- RbKCdSi (Amm2): PET-OMat-S (machine-learned potential) volume 36.1 Å³ per atom
- Co5NiPdPt5 (Cm, #8): r2SCAN (remark: doubtful: the cells may be in different spin or electronic states, so their differences needn't come from the stated change) volume 13.3 Å³ per atom
- Cu2GeSeTe2 (Imm2, #44): r2SCAN volume 25.0 Å³ per atom
- In2NbO8V (Amm2, #38): PBEsol volume 14.2 Å³ per atom
- ZrO2 (zirconium oxide) (P42/nmc, #137): TM volume 11.3 Å³ per atom [experimental value: volume 11.16 Å³/atom (diffraction)]
- Pt3Pd7 (C2/m): EAM (force field) volume 14.6 Å³ per atom
- monoclinic cesium trichlorostannate: PBEsol volume 33.5 Å³ per atom [experimental value: volume 34.30 Å³/atom (diffraction)]
- CoIr3Ti2 (Pmn21, #31): HSE06 (remark: doubtful: it relaxed to a cell whose proportions differ from the given one's by over 8%) volume 13.8 Å³ per atom
- AsBiSr2Zn (Cmc21, #36): r2SCAN volume 31.1 Å³ per atom
- IrMgSc2 (Fm-3m, #225): PBEsol volume 18.1 Å³ per atom
- A15 Ta3Au (Pm-3n): r2SCAN volume 17.7 Å³ per atom [experimental value: volume 17.78 Å³/atom (diffraction)]
- Li2Na2OS3Zr (Cm, #8): MACE-MPA-0+D3(BJ) (machine-learned potential) volume 17.1 Å³ per atom